First-principles data

When NbTaO5 (Pmn21, #31) (+3% uniaxial strain along [001], other dimensions held) is calculated with GGA-PBE, the calculated lowest direct band-gap energy E_dir is 2.588 eV. When ordered ScIn0.5Ga0.5O3 (R3, #146) is calculated with GLLB-SC, the calculated lowest direct band-gap energy E_dir is 6.501 eV. We ran PBE0 on zincblende Si0.5Ge0.5 (+3.6% shear strain between [110] and [001]) and found that its calculated lowest direct band-gap energy E_dir is 2.925 eV. We ran GW (G₀W₀@PBE) on ordered CuGa0.5Al0.5O2 (P-3m1, #164) (+1% uniaxial strain along [11-20]) and found that its calculated lowest direct band-gap energy E_dir is 3.495 eV. When a two-dimensional (2D) nanosheet of ordered BiAsSe1.5Te0.5S (on the lattice of Bi2Sb2Se3TeS2) is calculated with GGA-PBE, the calculated lowest direct band-gap energy E_dir is 0.719 eV. When ZnNa2Br4 (Pnma, #62) is calculated with HSE06@PBE, the calculated lowest direct band-gap energy E_dir is 5.024 eV. When a two-dimensional (2D) nanosheet of Pb3Ge5S3Se5 (on the lattice of Sn3Ge5S3Se5) is calculated with HSEsol, the calculated lowest direct band-gap energy E_dir is 1.518 eV. When ordered Ge0.5Si2.5N4 (I-4, #82) (+1.6% biaxial strain in the (001) plane, other dimensions held) is calculated with HSE06@PBE, the calculated lowest direct band-gap energy E_dir is 5.112 eV. We ran HSE03 on thallium gallium sulfide (P-6m2, #187) and found that its calculated lowest direct band-gap energy E_dir is 0.860 eV. In experiments on TlGaS2 (monoclinic, C2/c), the smallest direct gap is 2.62 eV (single crystal, low temperature, exciton peak plus estimated exciton binding energy, exciton absorption). We ran HSE06@PBE on Mg2CdO3 (Immm) and found that its calculated lowest direct band-gap energy E_dir is 4.107 eV. When YSi2NbO8 (I-4m2) is calculated with r²SCAN, the calculated lowest direct band-gap energy E_dir is 3.163 eV. We ran HSE06@PBE on ordered MgSe0.25Te0.75 (P3m1, #156) (+1% biaxial strain in the (0001) plane) and found that its calculated lowest direct band-gap energy E_dir is 2.718 eV. When In2Ca2O5 (Ima2, #46) (+1% biaxial strain in the (001) plane) is calculated with HSE06@PBE, the calculated lowest direct band-gap energy E_dir is 2.186 eV. We ran HSE06 on cubic potassium bismuthide and found that its calculated lowest direct band-gap energy E_dir is 0.772 eV. When titania (Fd-3m, #227) (at 1.5 GPa) is calculated with HSE06, the calculated lowest direct band-gap energy E_dir is 4.922 eV. When TiO2 (anatase, I41/amd) at ambient pressure is measured, the smallest direct gap is 3.5 eV. When a two-dimensional (2D) nanosheet of BiSbIBr5 (+2.25% biaxial strain in its plane) is calculated with HSE06@PBE, the calculated lowest direct band-gap energy E_dir is 3.204 eV. When ordered InTe0.5Se0.5 (R3m, #160) is calculated with PBE+D3 (remark: doubtful: the gap is so narrow that the bands may be crossed or inverted), the calculated lowest direct band-gap energy E_dir is 0.091 eV. When tetragonal STO is calculated with PBE0, the calculated lowest direct band-gap energy E_dir is 4.179 eV. When it is measured, the band gap is 3.26 eV (perovskite, single crystal, 3 K, optical absorption). We ran HSE06@PBE on Ba2PbSn3O9 (P4/mmm) (at 10 GPa) and found that its calculated lowest direct band-gap energy E_dir is 4.014 eV. We ran r²SCAN on InLiCs2Cl6 (P4/mmm, #123) and found that its calculated lowest direct band-gap energy E_dir is 1.722 eV. When ordered AgTa0.5Nb0.5O3 (R3, #146) (+1.5% biaxial strain in the (0001) plane) is calculated with GGA-PBEsol, the calculated lowest direct band-gap energy E_dir is 1.915 eV. We ran GGA-PBE on CuNa3Br4 (P-43m, #215) and found that its calculated lowest direct band-gap energy E_dir is 1.725 eV. We ran r²SCAN on ordered Mg0.5Zn0.5O (I-42d, #122) and found that its calculated lowest direct band-gap energy E_dir is 2.554 eV. In the lab, Mg0.5Zn0.5O (alloy, P63mc) shows a band gap of 4.5 eV (film). When WO3 (Pm-3m) is calculated with HSE06@PBE, the calculated lowest direct band-gap energy E_dir is 3.226 eV. Experiment gives WO3 (P21/c) a smallest direct gap of 3.5 eV (direct optical gap, photoelectrochemical). We ran HSE06@PBE on Zn3BeS4 (P3m1, #156) and found that its calculated lowest direct band-gap energy E_dir is 3.893 eV. We ran HSE06 on BaInO2I (Cmcm) and found that its calculated lowest direct band-gap energy E_dir is 3.873 eV. We ran HSE06@PBE on spinel silicon nitride (+2.4% biaxial strain in the (001) plane) and found that its calculated lowest direct band-gap energy E_dir is 4.236 eV. Measurements on unstrained Si3N4 (γ, spinel, Fd-3m) find a band gap of 5.05 eV (direct). When TaGaAs2Br2 (Pm, #6) is calculated with HSE06, the calculated lowest direct band-gap energy E_dir is 1.171 eV. We ran HSE06@PBE on cubic LAO (+3% biaxial strain in the (110) plane, other dimensions held) and found that its calculated lowest direct band-gap energy E_dir is 5.067 eV. Experiment gives unstrained LaAlO3 (perovskite, R-3c) a band gap of 5.6 eV. We ran GW (G₀W₀@LDA) on SnHfS4 (P-3m1, #164) and found that its calculated lowest direct band-gap energy E_dir is 2.427 eV. We ran HSE06 on copper(I) oxide (Pn-3m, #224) and found that its calculated lowest direct band-gap energy E_dir is 2.076 eV. In the lab, it shows a band gap of 2.2 eV (cuprite). We ran B3LYP on Ti2HfBa3O9 (Cmm2, #35) and found that its calculated lowest direct band-gap energy E_dir is 4.298 eV.